Calculated properties

fcc copper by GGA-PBE -> volume per atom 12.1 A^3/atom [measured: volume = 11.60 Å³/atom (diffraction)]
CdI2-type ferrous bromide, -1% axial strain in the [11-20] direction by rev-vdW-DF2 -> volume per atom 24.1 A^3/atom [measured: unstrained FeBr2 (P-3m1): volume = 25.63 Å³/atom (293 K, diffraction)]
spinel magnesium indium sulfide by WC -> volume per atom 22.7 A^3/atom [measured: volume = 21.80 Å³/atom (diffraction)]
cubic BaTiO3 [Pm-3m], +2.4% biaxial strain in the (001) plane by PET-OMat-S (machine-learned potential) -> volume per atom 13.5 A^3/atom [measured: unstrained BaTiO3 (Pm-3m): volume = 12.86 Å³/atom (diffraction)]
AlAs3GaIn2N [R3m] by MACE-MPA-0 (machine-learned potential) -> volume per atom 22.9 A^3/atom
MgMn6Sn6 [P6/mmm] by PET-OMat-S (machine-learned potential) -> volume per atom 17.7 A^3/atom
Si2Sn [P3m1] by GGA-PBEsol -> volume per atom 24.5 A^3/atom
O5TaV [Pnma] by r²SCAN -> volume per atom 16.5 A^3/atom [measured: volume = 16.19 Å³/atom (diffraction)]